First-principles data

r²SCAN predicts that ε-Cu3Sn (space group Pmmn) (+2.4% [010] uniaxial strain) has a lattice constant a of 4.252 Å, a lattice constant b of 5.605 Å, a lattice constant c of 4.757 Å, a density of 9.062 g/cm³, a mean distance to the nearest neighbour of 2.618 Å and a shortest distance from Cu to its first shell of neighbours of 2.588 Å. Experimentally, Cu3Sn (Pmmn) has a = 4.32, b = 5.49, c = 4.74 Å (diffraction, on the paper's own axes). Experimentally, unstrained Cu3Sn (orthorhombic Cu3Ti type, Pmmn) has a density of 8.9 g/cm³. PBEsol gives HfFeSb (space group P63mc) a lattice constant a of 4.285 Å, a lattice constant c of 6.578 Å, a density of 11.31 g/cm³ and a mean distance to the nearest neighbour of 2.599 Å. HSE06 predicts that In6TaVO8 (space group Pmm2) has a lattice constant a of 5.926 Å, a lattice constant b of 7.879 Å, a lattice constant c of 6.819 Å, a density of 5.471 g/cm³, a mean distance to the nearest neighbour of 2.008 Å and a shortest distance from Ta to its first shell of neighbours of 1.841 Å. r²SCAN predicts that In8Pb3 (space group C2/m) (remark: doubtful: the k-mesh, or the interpolation on it, may be too coarse) has a lattice constant a of 10.48 Å, a lattice constant b of 4.957 Å, a lattice constant c of 12.19 Å and a β of the conventional cell of 105.1 °.